First-principles data

Calculations on MoVSe₄ [P6̄m2, #187] with PBE+D3(BJ) yield a mean atomic volume of 19.5 Å3/atom.
With DFT (PBE), we obtain for SnGeSi₄ [P3m1, #156] an E_form of 0.10 eV atom⁻¹.
With PET-OMAD-S (machine-learned potential), we obtain for NbGeCSi [P3m1] a lowest zone-center optical phonon frequency (negative if imaginary) of 124.5 cm-1.
Calculations on CdCl₂ [P4̄m2, #115] with PBE+D3(BJ) (remark: doubtful) yield a c of 5.245 Å.
With DFT-LDA, we obtain for Ru₂CoNiSi₈ [P2/m, #10] a DOS within ~0.4 eV of EF of 0.371 states/eV per atom.
With PBE0@PBE, we obtain for an ultrathin sheet of InTe a conduction band minimum below the vacuum level of 3.22 eV.
With SevenNet-0 (machine-learned potential), we obtain for MgSiN₂ [R3m, #160] (-1.5% biaxial strain parallel to (0001)) a lowest zone-center optical phonon frequency (negative if imaginary) of 195.5 cm-1.
Calculations on rock-salt CrN [Fm-3m] with DFT-LDA (remark: not the ground state; doubtful) yield a mean atomic volume of 8.0 Å3/atom. In the lab, it shows a volume of 8.92 Å³/atom (diffraction).
With MACE-MPA-0 (machine-learned potential), we obtain for Pb₆HgZnSe₈ [P2/m, #10] (-1.2% biaxial strain parallel to (001)) a mean atomic volume of 29.7 Å3/atom.
With TPSS, we obtain for VW₄Si₁₀ [I4/mmm, #139] (at p = 8 GPa) a DOS within ~0.4 eV of EF of 0.200 states/eV per atom.
Calculations on Mn₂NCl [P3m1, #156] (+1.2% biaxial strain parallel to (0001)) with DFT (PBE) yield a mean atomic volume of 13.6 Å3/atom.
With vdW-DF-C09, we obtain for rutile MgF₂ [P4₂/mnm, #136] (ε = +1.6% along [110], all other strain components zero) a hole effective mass (harmonic mean over directions) of 3.140 m0, a strain-induced change in total energy of 1.859 meV per atom and a longitudinal stress in uniaxial tension (+) or compression (−) of 3.238 GPa.
With DFT-LDA, we obtain for A15 V3Ga [Pm-3n] (+3.38% shear strain between [110] and [001]) a DOS within ~0.2 eV of EF of 1.762 states/eV per atom.
With BLYP+D3(BJ), we obtain for NaNO₂ [Imm2, #44] (uniaxial [001] strain of -0.8%) a lowest zone-center optical phonon frequency (negative if imaginary) of 155.7 cm-1.
Calculations on an ultrathin sheet of GeS (in-plane strain: +0.5%, biaxial) with CHGNet 0.3.0 (machine-learned potential) yield a strain-induced change in total energy of 0.188 meV per atom and a mean normal membrane stress (tension positive) of 0.124 N/m.
With PBE+D3(BJ), we obtain for AlB₇N₈ [Cmm2, #35] a mean atomic volume of 9.4 Å3/atom.
Calculations on ordered Ga₀.₇₅Al₀.₂₅As [P3m1, #156] (uniaxial [0001] strain of +1.5%) with HSEsol yield a computed energy gap of 1.29 eV. As measured, Ga0.75Al0.25As (alloy, F-43m) has a band gap of 1.81 eV (film, 300 K, direct, reflectivity).
Calculations on NdLa [R-3m] (+0.75% biaxial strain in the (0001) plane) with DFT (PBE) yield a computed energy gap of 0.00 eV.
With DFT (PBEsol), we obtain for HfTiRuN₃ [P3m1, #156] a computed energy gap of 0.00 eV.
With DFT-LDA, we obtain for Ge₂As₂Te₅ [P3̄m1, #164] (-2% biaxial strain parallel to (0001)) a strain-induced change in total energy of 6.775 meV per atom and a direction-averaged in-plane stress σip (positive for tension) of -2.096 GPa.
With PET-OMat-S (machine-learned potential), we obtain for AgCu₂AuSn₂ [I4mm, #107] a mean atomic volume of 18.7 Å3/atom.
Calculations on Al₄B₂N₃P₃ [P3m1, #156] with DFT-LDA yield a computed energy gap of 0.00 eV.
Calculations on ordered In₁.₅Ga₀.₅O₃ [R3, #146] (+0.75% biaxial strain parallel to (0001)) with PET-OMat-S (machine-learned potential) yield a strain-induced change in total energy of 1.358 meV per atom and a direction-averaged in-plane stress σip (positive for tension) of 2.283 GPa.
With HSE06@PBE, we obtain for CdSnO₃ [R32, #155] (uniaxial [11̄00] strain of +2.25%) a computed energy gap of 1.99 eV. In the lab, unstrained CdSnO3 (Pnma) shows an optical gap of 3.0 eV (at an unstated temperature).
With DFT-LDA, we obtain for InAlAsSb [R3m, #160] (at the lattice parameters of GaAlAsSb) a computed lowest direct bandgap of 0.498 eV.
With MEAM (force field), we obtain for Mn₃Fe₄Co [C2/m, #12] (uniaxial [100] strain of -1%) a mean atomic volume of 11.8 Å3/atom.
With DFT (PBEsol), we obtain for YVO3 [Imma] (-1% uniaxial strain along [010]) a mean atomic volume of 11.0 Å3/atom. In the lab, unstrained YVO3 (Pnma) shows a volume of 11.14 Å³/atom (diffraction).
With DFT (PBE), we obtain for TiNiAl2 [I4/mmm] (remark: without LO-TO splitting) a maximum zone-center phonon frequency (no LO-TO splitting) of 341 cm-1.
With DFT (PBE), we obtain for RuCoPdNi [Pmmm, #47] a magnetic moment of 1.05 μB/atom.
With GFN1-xTB (tight binding), we obtain for omega-Ti (uniaxial [112̄0] strain of +1%) (remark: without LO-TO splitting) a maximum zone-center phonon frequency (no LO-TO splitting) of 279 cm-1.
Calculations on an ultrathin sheet of As₂Te₃ (ε = +1.5% along the shortest lattice translation, zero transverse strain) with DFT (PBEsol) yield a lowest zone-center optical phonon frequency (negative if imaginary) of 37.20 cm-1.
With DFT (PBEsol), we obtain for Al₂NP [R3m, #160] (uniaxial [11̄00] strain of -1%) a strain-induced change in total energy of 0.614 meV per atom and a longitudinal stress in uniaxial tension (+) or compression (−) of -1.427 GPa.